Computed values

Compound, Space group, Method, Result, measured
Zn₃LaAs₃ (001), Cm, DFT (r2SCAN), surface energy 0.22 J/m2, -
Bi₂SnPt₃, P6₃/mmc, r²SCAN+rVV10, shear elastic modulus 36 GPa; Young's modulus 99 GPa, -
Mo₃Li₂Se₄, P1̄, DFT (r2SCAN), volume per atom 18.8 Å³ per atom, -
AgLuBaTe₃, Cmcm, r²SCAN+rVV10, volume per atom 31.3 Å³ per atom, -
Cs2RbLuH6, I4/m, DFT (r2SCAN), formation energy -0.39 eV per atom, -
CdLi₂SiSe₄, Pmn2₁, DFT (r2SCAN), net magnetization 0.00 μB/atom, -
AlFeLi₂O₄, C222₁, r²SCANh, formation energy -2.46 eV per atom, -
Na4TeO5, P-1, r²SCAN+rVV10, volume per atom 11.9 Å³ per atom, volume = 11.88 Å³/atom (diffraction)